Simulation summary

At the DFT-PBEsol level, rhombohedral BaO₃Sn (space group R3̄) shows a cell volume per atom of 16.1 Å^3/atom. Measurements on BaO3Sn (Pm-3m) find a volume of 13.87 Å³/atom (diffraction).
At the MACE-MPA-0 (machine-learned potential) level, Zr2Si (space group I4/mcm) (-0.75% uniaxial strain along [001]) shows a cell volume per atom of 19.3 Å^3/atom. Experimentally, unstrained Zr2Si (I4/mcm) has a volume of 19.39 Å³/atom (diffraction).
At the PET-OMat-S (machine-learned potential) level, tetragonal Cu₂NiTaTi (space group P4/nmm) (biaxial ε_∥ = -1.2%, (110) plane) shows a cell volume per atom of 13.7 Å^3/atom.
At the DFT-r2SCAN level, rhombohedral Hg₄Se₂SnTe₃ (space group R3̄m) shows a cell volume per atom of 27.1 Å^3/atom.
According to DFT-r2SCAN, ZrPdSi (space group P63mc) has a cell volume per atom of 17.1 Å^3/atom.
At the rVV10 level, orthorhombic C₁₀H₆As₄O₄ (space group Fmmm) shows a cell volume per atom of 14.9 Å^3/atom.
According to DFT-HSE06, AgCuCdSiTe4 (space group I-4) (+1.6% biaxial strain in the (001) plane) has a cell volume per atom of 30.2 Å^3/atom.
According to AM05, trigonal Pb₃Pt₂ (space group P3̄m1) has a cell volume per atom of 23.8 Å^3/atom.